First-principles data

Q: What does HSE06 hybrid DFT give for a (110) film of GaP (about 8 Å thick, with As for the outermost P)?
A: The ionization potential is 5.42 eV.

Q: What does PET-OMat-S (machine-learned potential) give for a neutral vacancy on the B sublattice (V$_{\mathrm{B}}$) (site 2 of 2) in AlBN$_2$ (space group P3m1, #156) ((0001) biaxial strain ε = -2% (indexed on the ordered crystal's axes), 32 atoms per cell, elemental reference states)?
A: The E$_{form}$ is 6.76 eV.

Q: What does rev-vdW-DF2 give for substitutional In on the Sb site (In$_{\mathrm{Sb}}$) (site 2 of 2) in PtBiSb (space group R3, #146) (substituted fraction x = 1/8) (remark: doubtful: it includes the strain energy of another functional's geometry)?
A: The ΔE$_{sub}$ is 0.40 eV.

Task: estimate the DFT (PBE) result for a (100) film of Pt2NiTe3 (about 8 Å thick (on the ordered crystal's own axes), with S for the outermost Te).
Answer: electron work function 4.94 eV

Q: What does vdW-DF-C09 give for the (111) surface of IrSi2 (space group Fm-3m) (16.4 Å film)?
A: The density of states within about 0.2 eV of the Fermi energy is 0.421 states/eV per atom.

Q: What does DFT (PBE) give for the (100) Ag$_2$CuAl surface (space group I$\bar{4}$m2, #119) (3.8 Å thick) (remark: doubtful: it includes the strain energy of another functional's geometry)?
A: The surface formation energy is 0.95 J m-2.

Q: What does HSE06@PBE give for a free-standing 2D crystal of BiSb$_3$Se$_3$Te$_3$ (space group Pm, #6) (2 ML)?
A: The calculated bandgap energy is 0.59 eV.

Task: estimate the DFT (PBE) result for the (10$\bar{1}$1) Cu$_2$Al$_3$ surface (space group P$\bar{3}$m1, #164) (8.8 Å thick).
Answer: surface formation energy 1.00 J m-2

Q: What does DFT (PBEsol) give for Cs2NiO2 (space group I4/mmm)?
A: The magnetic moment is 0.40 μ_B/atom.

Task: estimate the DFT (PBEsol) result for the (10$\bar{1}$1) diiron trioxide surface (space group R$\bar{3}$c, #167) (5.8 Å thick).
Answer: nearest-neighbor distance averaged over all atoms 1.811 Å, slab thickness between the outermost nuclei 5.407 Å and shortest interatomic contact 1.764 Å

Task: estimate the optB88-vdW result for the (11$\bar{2}$0) lithium gallium diselenide surface (space group R3m, #160) (6.1 Å thick) (remark: doubtful: it includes the strain energy of another functional's geometry).
Answer: surface formation energy 0.45 J m-2

Q: What does PBE+D4 give for beta-sodium tetrathioantimonate?
A: The volume is 22.9 Å³/atom.
When Na3SbS4 (P-421c) is measured, the volume is 23.39 Å³/atom (diffraction).

Q: What does DFT (PBE) give for Zn substituting for Co in Fe2Co2PtNi3 (space group P4mm) (1 in 8)?
A: The unit-cell edge length a is 3.633 Å, the unit-cell parameter c is 7.208 Å, the average nearest-neighbor distance at the 12-coordinate dopant site is 2.593 Å and the lattice volume change on a per-atom basis is 0.716 %.

Task: estimate the PBE+D3(BJ) result for W2MoS4Se2 (space group Cm).
Answer: harmonic average of the effective mass of holes over crystal directions 0.715 m₀

Q: What does DFT (PBEsol) give for LuInAl$_2$O$_6$ (space group R3, #146)?
A: The average electron effective mass is 0.36 m₀.

Task: estimate the PW91 result for Li4BaNaSi2 (space group Pmm2) (remark: doubtful).
Answer: density of states within about 0.4 eV of the Fermi energy 0.432 states/eV per atom